{"compound": "Ga7N2P5", "space_group": "No. 119", "system": "under uniaxial strain of +1.5% in the [001] direction", "method": "DFT-r2SCAN", "V/N [Å3/atom]": 17.5}
{"compound": "Mn2GeSe4", "space_group": "I-42m", "measured": "Mn2GeSe4 (Pnma): volume 23.35 Å³/atom (diffraction)", "method": "DFT-r2SCAN", "remark": "doubtful: it relaxed to a cell whose proportions differ from the given one's by over 8%", "V/N [Å3/atom]": 26.4}
{"compound": "TiPt2S6", "space_group": "No. 148", "system": "under 6 GPa", "method": "PET-OMat-S+D3(BJ) (machine-learned potential)", "V/N [Å3/atom]": 16.5}
{"compound": "MnFe5Ga6", "space_group": "No. 71", "method": "DFT-r2SCAN", "remark": "not the ground state; doubtful", "V/N [Å3/atom]": 13.2}